[PBEsol] KMgSb (P4/nmm), -4.5% biaxial strain parallel to (001), zero out-of-plane strain: hole mass (harmonic mean over directions) = 0.455 m_e
[MACE-MPA-0 (machine-learned potential)] CuZn4 (C2/m), uniaxial [100] strain of +3%: energy relative to the unstrained cell = 3.298 meV/atom, uniaxial stress, positive in tension = 2.503 GPa
[MACE-MPA-0 (machine-learned potential)] IrPtNi2Si4 (Pm), under biaxial strain of +1.2% in the (100) plane: energy relative to the unstrained cell = 3.235 meV/atom, mean in-plane stress, positive in tension = 3.149 GPa
[PBE+U] BaCrO2 (P4/mmm), under biaxial strain of -3% in the (001) plane: largest spin moment on one atom = 3.342 μB
[MACE-MPA-0 (machine-learned potential)] InAlN2 (P3m1): volume = 13 Å³/atom
[PBEsol] YScGaN3 (I4mm), on the lattice of YScInN3: mean distance to the nearest neighbour = 2.145 Å, mean distance from the Ga site to its 6 nearest neighbours = 2.352 Å
[PBE+D3(BJ)] Bi4P3Cl3 (C2/m), under biaxial strain of -2.25% in the (001) plane: longest distance from P to its first shell of neighbours = 2.842 Å, strain normal to the (001) plane = 2.461 %
[r2SCAN] ZrGeSi2O8 (C2/m), under biaxial strain of +2.4% in the (001) plane: hole mass (harmonic mean over directions) = 1.591 m_e, energy relative to the unstrained cell = 13.88 meV/atom, mean in-plane stress, positive in tension = 10.04 GPa
[PBE] Ge2N2O (Cmc2_1): calculated band gap = 2.6 eV
[PBEsol] W3Mo2N5 (Amm2), under biaxial strain of +0.8% in the (100) plane: density of states within about 0.2 eV of the Fermi level = 0.518 states/eV per atom, mean in-plane stress, positive in tension = 5.498 GPa
[HSE06] Sc8AlInN10 (R-3m), at 6 GPa: calculated band gap = 1.1 eV
[r2SCAN] wurtzite boron nitride, uniaxial [0001] strain of -3%: calculated band gap = 5.9 eV [experiment: unstrained BN (phase not stated): band gap 6.4 eV (300 K, indirect)]
[AM05] GaP (gallium monophosphide) (R-3m), under biaxial strain of -1% in the (11-20) plane: energy relative to the unstrained cell = 2.249 meV/atom, mean in-plane stress, positive in tension = -1.752 GPa
[PBE] B2 PtAl (Pm-3m), -0.75% biaxial strain in the (001) plane: lowest optical phonon at the zone centre (negative if imaginary) = 209.3 cm⁻¹
[r²SCAN+D3(BJ)] wurtzite lithium fluoride: calculated smallest direct gap = 8.490 eV [experiment: LiF (Fm-3m): band gap 13.7 eV (single crystal, direct)]
[PBEsol] HfMnPb2Si2 (C2/m): density of states within about 0.2 eV of the Fermi level = 0.622 states/eV per atom, spin polarisation near the Fermi level = -30.27 %, largest spin moment on one atom = 3.481 μB
[r2SCAN] SnGe2Si2 (Cm), under biaxial strain of +1.5% in the (001) plane: energy relative to the unstrained cell = 4.708 meV/atom, mean in-plane stress, positive in tension = 2.155 GPa
[HSE06@PBE] CsRb3Se6 (Cm), -4.5% biaxial strain in the (001) plane: calculated band gap = 1.2 eV
[PBE] rocksalt titanium(III) nitride, under biaxial strain of -4.5% in the (001) plane: volume = 9 Å³/atom [experiment: unstrained TiN (Fm-3m): volume 9.51 Å³/atom (diffraction)]
[PBE+D3] Na2Ag2SeTe (P4mm): volume = 23 Å³/atom
[LDA] Ca3PF3 (Pm-3m): hole mass (harmonic mean over directions) = 0.476 m_e
[PET-OMAD-S (machine-learned potential)] tetragonal tungstia (P4/nmm): energy relative to the Pm-3m structure = -16.58 meV/atom
[HSE06] Si3Ge3N8 (R3), +4.5% axial strain along [0001] at fixed cross-section: calculated smallest direct gap = 3.934 eV
[PBEsol] Co2Pd2SiGe (P3m1), -2.25% uniaxial strain along [0001]: lattice constant a = 4.035 Å, lattice constant c = 5.375 Å, density = 9.452 g/cm³, mean distance to the nearest neighbour = 2.393 Å, shortest distance from Si to its first shell of neighbours = 2.331 Å, longest distance from Si to its first shell of neighbours = 2.331 Å
[PBEsol] B3P2As (I-4m2), uniaxial [100] strain of +0.5%: lowest optical phonon at the zone centre (negative if imaginary) = 208.7 cm⁻¹
[SevenNet-0 (machine-learned potential)] CdSnSi2O7 (C2) (remark: without LO-TO splitting): highest zone-center phonon = 1028 cm-1
[LDA] RbVBr3 (P6_3/mmc): magnetic moment = 0.6 μB/atom
[PBE+U] Ni3SeO6 (P2_1/c): volume = 10 Å³/atom
[rev-vdW-DF2] Sc2Ge3Se6 (R3m): formation energy = -0.9 eV/atom
[PET-OMat-S (machine-learned potential)] Ca6N2PAs (P4/mmm): bulk modulus = 62 GPa
[MACE-MPA-0 (machine-learned potential)] SnSi7Ge8 (Cm), under biaxial strain of +2.4% in the (100) plane: energy relative to the unstrained cell = 11.14 meV/atom, mean in-plane stress, positive in tension = 3.147 GPa
[PBEsol] α-zirconium monosilicide: density of states within about 0.2 eV of the Fermi level = 0.269 states/eV per atom